First-principles data

LiScS₂ [R-3m, rhombohedral]; DFT-PBE; ΔE_f -1.83 eV per atom
GeBi2Se2Te2 [Imm2]; MACE-MPA-0 (machine-learned potential) (remark: without LO-TO splitting); highest-frequency Γ mode without LO–TO splitting 177 cm^-1
TaVN₂ [P3m1, trigonal], P = 4.5 GPa; DFT-PBEsol; V/N 11.4 Å³ per atom
LiNiPO₄ [R-3, rhombohedral]; DFT-PBE; ΔE_f -1.84 eV per atom
Ni₂InSb [Immm, orthorhombic], P = 4 GPa; PET-OMat-S (machine-learned potential) (remark: without LO-TO splitting); highest-frequency Γ mode without LO–TO splitting 156 cm^-1
SrHg₂PAs [P4mm, tetragonal]; TPSS (remark: doubtful: it includes the strain energy of another functional's geometry); ΔE_f -0.28 eV per atom
LiTaS₃ [R3c, rhombohedral]; DFT-PBE (remark: doubtful); mean electronic dielectric constant ε_∞ 14.27; directionally averaged long-wavelength refractive index 3.777
Sr₄Fe₂In₂O₉ [Fmmm, orthorhombic]; DFT-r2SCAN; max. atomic spin moment m_s 3.510 μB
KBiTe2 [R-3m], +0.8% biaxial strain in the (0001) plane; DFT-r2SCAN; V/N 37.6 Å³ per atom
Nb6CP5 [P2/m]; DFT-PBEsol; electronic DOS in a window of about ±0.4 eV centered on the Fermi energy 0.565 states/eV per atom
ordered Mg₀.₅Zn₀.₅O [Pmn2₁, orthorhombic], [001] axis strained uniaxially by -2.4%; rigid-ion Morse (force field); lowest zone-center optical phonon frequency (negative if imaginary) 68.56 cm^-1
TiZr₂TaSi₄ [Pmmm, orthorhombic]; DFT-PBEsol; ΔE_f -0.53 eV per atom
Ba₃ZrSn₂O₉ [Cmmm, orthorhombic]; MACE-MPA-0 (machine-learned potential) (remark: without LO-TO splitting); highest-frequency Γ mode without LO–TO splitting 685 cm^-1
HfAlC2 [P4/mmm]; DFT-PBE; V/N 11.5 Å³ per atom
CoCu2Al [R3m]; PET-OMat-S (machine-learned potential); ΔE_f -0.02 eV per atom
RhF3 [R-3c]; RPBE; hole effective mass (harmonic mean over directions) 2.913 mₑ
La₂ScAlO₆ [R-3, rhombohedral], biaxially strained by +0.8% in the (0001) plane; SCAN; electron effective mass m* 2.30 mₑ
InV₂CoH₆ [Amm2, orthorhombic]; DFT (LDA); V/N 7.3 Å³ per atom
GeSc₂SeTe₃, nanosheet; DFT-HSE06 (remark: doubtful); work function 5.25 eV
BeGeSb₂ [R3m, rhombohedral]; MACE-MPA-0 (machine-learned potential); V/N 25.9 Å³ per atom
ordered Ge₀.₅Si₀.₅O₂ [Cmmm, orthorhombic]; DFT-PBEsol (remark: without LO-TO splitting); highest-frequency Γ mode without LO–TO splitting 871 cm^-1
B1 RbF; DFT-r2SCAN; V/N 22.4 Å³ per atom [lab value: volume 22.43 Å³/atom (diffraction)]
L12 Pt₃In [Pm-3m, cubic]; SevenNet-l3i5 (machine-learned potential); G_VRH 50.20 GPa; Young's modulus (Voigt–Reuss–Hill average) 138.7 GPa; C11 246.6 GPa; C12 169.4 GPa; C44 59.86 GPa; Voigt-Reuss-Hill Poisson ratio ν_VRH 0.382
rhombohedral KNbO₃, uniaxial strain ∥ [11-20]: +1%, transverse dimensions constant; DFT-PBE (remark: doubtful); hole effective mass (harmonic mean over directions) 1.679 mₑ
ordered Sc₀.₂₅Ga₀.₂₅Al₀.₅N [Cm, monoclinic], biaxially strained by +0.8% in the (010) plane; DFT-PBE; unit-cell edge length a 11.95 Å; b-axis lattice constant 3.227 Å; c 5.664 Å; volumetric mass density 3.878 g cm⁻³; ⟨d_NN⟩ 1.941 Å; shortest bond length from Ga to its first coordination sphere 1.950 Å
wurtzite GeC [P6₃mc, hexagonal], initialized in the wurtzite phase; r²SCAN+rVV10; V/N 12.0 Å³ per atom
GaAl₂As₃ [Imm2, orthorhombic], biaxially strained by +1% in the (001) plane; DFT-PBEsol; calculated lowest direct bandgap 1.215 eV
cubic InP [F-43m, cubic], biaxially strained by +1.2% in the (110) plane; GW (G₀W₀@PBE); calculated lowest direct bandgap 0.760 eV [lab value: unstrained InP (cubic (-43m), F-43m): band gap 1.35 eV]
ordered GeSe₀.₈Te₀.₂ [C2/m, monoclinic], P = 0.5 GPa; DFT-r2SCAN; unit-cell edge length a 13.29 Å; b-axis lattice constant 4.016 Å; c 9.843 Å; volumetric mass density 5.852 g cm⁻³; ⟨d_NN⟩ 2.763 Å; volume change -0.975 %
MgBi₂O₅ [Cmcm, orthorhombic], P = 9 GPa; rSCAN; electronic DOS in a window of about ±0.4 eV centered on the Fermi energy 0.255 states/eV per atom
wurtzite AlN [P6₃mc, hexagonal], P = 10 GPa; DFT-PBE; V/N 10.1 Å³ per atom [lab value: AlN (P63mc) at ambient pressure: volume 10.43 Å³/atom (diffraction)]
Al₂S₃ [R-3c, rhombohedral]; DFT-PBE; calculated energy band gap 2.43 eV [lab value: Al2S3 (wurtzite): band gap 4.1 eV (298 K)]